With DFT-PBEsol, we obtain for the (11-20) surface plane of GaIn2Te2Se in P3m1 (8.4 Å thick film) a work function of 4.41 eV.
With DFT-PBEsol, we obtain for the (100) surface plane of ZnNiCaP2 in I-4m2 (5.8 Å thick film) a work function of 4.17 eV.
Calculations on the (110) surface plane of CsCl-type PdLi in Pm-3m (6.2 Å thick film) with DFT-PBE yield a work function of 3.95 eV.
With DFT-PBE, we obtain for the (110) surface plane of B2 TiRu (4.4 Å thick film) a work function of 4.39 eV.
In experiments on the (110) surface of NiAl (Pm-3m), the work function is 4.8 eV (single crystal, (110) face). With DFT (LDA), we obtain for the (110) surface plane of β-nickel monoaluminide (6.1 Å thick film) a work function of 4.78 eV.
With DFT-PBEsol, we obtain for the (11-20) surface plane of WTaN2 in P3m1 (6.1 Å thick film) a work function of 3.83 eV.
With PW91, we obtain for a film with its surfaces parallel to the (001) planes of Cu3Ni2 (parent-cubic {110} orientation, thickness of about 13 Å, with replacement of the outermost nickel by platinum) a work function of 5.33 eV.
Calculations on B at the C position (4-fold site) in a sheet of Pb3SiC2 (on 1 of 8 sublattice sites) with DFT-PBE (remark: doubtful) yield a work function of 4.39 eV.
Calculations on a (001) film of AuSn4 (about 10 Å thick, with Pb for the outermost Sn) with DFT-r2SCAN yield a work function of 3.99 eV.
Calculations on the (001) surface of CoAl6 in C2/m (19.0 Å film) with optB88-vdW yield a work function of 4.17 eV.
In experiments on NbC (Fm-3m), the work function is 3.8 eV. With DFT-PBEsol, we obtain for the (110) surface plane of columbium carbide in F-43m (8.5 Å thick film) a work function of 4.01 eV.
Measurements on Cu (Fm-3m) find a work function of 4.46 eV (mean of literature values, contact potential). With DFT-PBE, we obtain for the (0001) surface plane of hcp copper (8.3 Å thick film) a work function of 4.83 eV.
Calculations on the (110) surface plane of Sn2Cd2Ni3 in C2/m (7.7 Å thick film) with DFT (LDA) yield a work function of 4.31 eV.
With revPBE, we obtain for the (10-10) surface plane of Hg2Na in P6/mmm (9.0 Å thick film) a work function of 2.88 eV.
With DFT-PBEsol, we obtain for the (100) surface plane of NiTiGe in Pnma (12.2 Å thick film) a work function of 2.95 eV.
With DFT-PBEsol, we obtain for the (10-10) surface plane of AuPd in R-3m (4.1 Å thick film) a work function of 5.43 eV.
With PBE+D3(BJ), we obtain for a 2D sheet of SbNbTe4 in Pmn21 (1-layer slab) (remark: doubtful) a work function of 4.32 eV.
With DFT-PBEsol, we obtain for the (110) surface of BeCoNiGe in F-43m (5.8 Å film) a work function of 5.02 eV.
With optB88-vdW, we obtain for the (100) surface plane of ruthenium diboride in Pmmn (4.3 Å thick film) a work function of 5.13 eV.
As measured, Rh (Fm-3m) has a work function of 4.76 eV. With r2SCAN+rVV10, we obtain for the (311) surface plane of fcc elemental rhodium (11.4 Å thick film) a work function of 4.91 eV.
With DFT-r2SCAN, we obtain for the (010) surface plane of GaPtCa in Pnma (4.4 Å thick film) a work function of 2.62 eV.
Calculations on the (11-20) surface plane of O3-RhNaO2 (7.8 Å thick film) with DFT-PBEsol yield a work function of 3.65 eV.
Calculations on a film with its surfaces parallel to the (010) planes of W2GeSi3 (~12 Å thick ({110} of the parent tetragonal lattice)) with r2SCAN+SOC yield a work function of 4.33 eV.
Experiment gives Sb2Te3 (R-3m) a work function of 4.45 eV (bulk material value). With DFT-r2SCAN, we obtain for the (100) surface plane of diantimony tritelluride in Immm (8.6 Å thick film) (remark: doubtful: the cells may differ in a second way, such as a distortion that only some of them made, so their differences needn't come from the stated change) a work function of 4.50 eV.